Calculated properties

## zinc-blende InAs (F-43m), -1.6% biaxial strain in the (001) plane
PET-OMAD-S+D3(BJ) (machine-learned potential) results
E<sub>strain</sub>: 3.183 meV per atom
mean in-plane normal stress in the tension-positive convention: -1.161 GPa

## Mo₂AlNaO₈ (P2), in the AgAlMo₂O₈ lattice
DFT-PBE results
remark: without LO-TO splitting
highest Γ-point phonon frequency: 861 cm^-1

## 2H-SiC, -1.5% [11-20] uniaxial strain
SevenNet-l3i5 (machine-learned potential) results
E<sub>strain</sub>: 2.417 meV per atom
uniaxial stress σ (positive in tension): -4.906 GPa

## Ge1 Nb2 Si7 Ti6 (Pmmm)
DFT (LDA) results
theoretical electronic band gap: 0.00 eV

## SnBiSbS4, sheet
DFT (r2SCAN) results
remark: doubtful
E<sub>vac</sub> − E<sub>VBM</sub>: 6.03 eV

## Pd1 Pt2 Ru1 Si4 (Pm)
PET-OMat-S (machine-learned potential) results
wavenumber of the lowest-lying optical phonon at the Brillouin zone centre (negative if imaginary): 71.08 cm^-1

## Ni1 Pd1 (R-3m)
DFT-PBE results
average volume per atom: 13.3 Å³/atom

## NiCoIn (P63/mmc)
DFT-PBE results
average volume per atom: 14.1 Å³/atom

## SnHgSe2 (P-6m2)
rVV10 results
average volume per atom: 35.7 Å³/atom

## C1 N1 Sc2 (R-3m)
PET-OMat-S (machine-learned potential) results
incompressibility: 178 GPa

## Hf1 La1 Na1 O6 Ti1 (F-43m)
DFT (r2SCAN) results
unit-cell edge length a: 7.946 Å
calculated density: 6.410 g/cm3
mean distance to the closest neighbouring atom: 2.122 Å

## BaSrTi2O6 (P4/mmm), on the lattice of BaSrHf2O6
DFT (r2SCAN) results
theoretical direct band gap: 1.824 eV
experiment: BaSrTi2O6 (alloy, Pm-3m): smallest direct gap 3.96 eV (film, optical transmittance)

## Mo1 S1 Se3 W1 (P3m1), -1.5% [0001] uniaxial strain
DFT (LDA) results
reciprocal of the direction-averaged inverse hole effective mass: 0.848 m_e

## ordered PtGe<sub>0.25</sub>Si<sub>0.75</sub> (Pm), +2% [100] uniaxial strain, lateral dimensions fixed
DFT (LDA) results
DOS within ~0.2 eV of E<sub>F</sub>: 0.240 states/eV per atom
E<sub>strain</sub>: 4.897 meV per atom
uniaxial stress σ (positive in tension): 4.925 GPa

## Cd2 Se3 Te1 Zn2 (Pmm2), [001], [010] shear strain component = +1.2%
DFT-PBE results
mean distance to the closest neighbouring atom: 2.567 Å
shortest Te–X distance (X in the first shell): 2.667 Å
maximum distance from Te to its first-shell neighbors: 2.815 Å

## Co (Fm-3m)
DFT (r2SCAN) results
c<sub>12</sub>: 175.0 GPa
c<sub>44</sub>: 164.8 GPa
maximum atom-resolved spin moment: 1.974 μB
Poisson's ratio (Voigt–Reuss–Hill average): 0.285
polycrystalline longitudinal sound velocity: 6.291 km s⁻¹
transverse sound velocity v<sub>t</sub> of the polycrystalline aggregate: 3.452 km s⁻¹
experiment: C12 160 GPa (298 K), C44 92 GPa (298 K), Poisson's ratio 0.337 (β (fcc), 298 K); Co (P63/mmc): longitudinal speed of sound 5.73 km/s (polycrystal), transverse speed of sound 3.1 km/s (293 K); Co (cubic close-packed (fcc), nanocrystalline, Fm-3m): ordered moment 1.8 μB (film, 21.6 nm, for Co, 300 K, SQUID magnetometry)

## O9 Re1 W2 (P-3m1)
DFT-PBEsol results
unit-cell edge length a: 5.367 Å
c lattice constant: 6.570 Å
calculated density: 7.072 g/cm3
mean distance to the closest neighbouring atom: 1.886 Å
shortest O–X distance (X in the first shell): 1.880 Å
maximum distance from O to its first-shell neighbors: 1.917 Å

## O3 Sc2 (R3m), -2.4% [11-20] uniaxial strain
DFT-PBE results
theoretical direct band gap: 3.530 eV
experiment: unstrained O3 Sc2 (Ia-3): band gap 6.0 eV (approximate)

## Sb6 V6 Zr1 (P6/mmm)
DFT-PBE results
unit-cell edge length a: 5.496 Å
c lattice constant: 9.054 Å

## C4 Hf1 Mo1 Si2 (P3m1)
DFT-PBE results
average volume per atom: 12.5 Å³/atom

## bcc Mo
DFT (r2SCAN) results
average volume per atom: 15.7 Å³/atom
experiment: volume 15.59 Å³/atom (diffraction)

## Al3P2As (Cc)
DFT-PBE results
reciprocal of the direction-averaged inverse hole effective mass: 0.311 m_e
energy relative to the Imm2 ordering: -0.395 meV per atom

## Al1 Ga1 In1 N3 (P3m1)
DFT-PBEsol results
remark: doubtful
average high-frequency dielectric constant: 6.421

## ordered AlSb<sub>0.25</sub>As<sub>0.75</sub> (P-43m), -0.75% equibiaxial strain in (001)
GFN1-xTB (tight binding) results
remark: without LO-TO splitting
highest Γ-point phonon frequency: 365 cm^-1